Calculated properties

Within rev-vdW-DF2, cubic tricopper nitride is found to have a volume of 14.1 Å³/atom. In experiments on it, the volume is 13.87 Å³/atom (diffraction).

Within PET-OMat-S (machine-learned potential), BeZn₃S₂Se₂ (Cmm2, #35) (+0.5% biaxial strain in the (001) plane) is found to have an energy relative to the unstrained cell of 0.304 meV/atom and a mean in-plane stress, positive in tension of 0.474 GPa.

TaNbCo₂Si₂ (P4̄m2, #115) (+1.5% biaxial strain in the (001) plane) was studied in GGA-PBEsol, where its volume equals 14.7 Å³/atom.

Within r²SCAN+rVV10, Ga₃Al₂P₄N (R3m, #160) is found to have an energy of formation of -0.47 eV/atom.

Within GGA-PBEsol, Cr2Ni (Fd-3m) is found to have a lowest optical phonon at the zone centre (negative if imaginary) of 145.2 cm⁻¹.

Ba2ZrTiO6 (Fm-3m) (+0.75% uniaxial strain along [111]) was studied in r²SCAN, where its energy relative to the unstrained cell equals 0.637 meV/atom and its uniaxial stress, positive in tension equals 1.977 GPa.

LiLa2AuO2Te2 (P-4m2) was studied in HISS+SOC, where its theoretical smallest direct gap equals 2.300 eV.

Within RS-DDH, MgCdS2 (Pm) is found to have a theoretical band gap of 3.31 eV.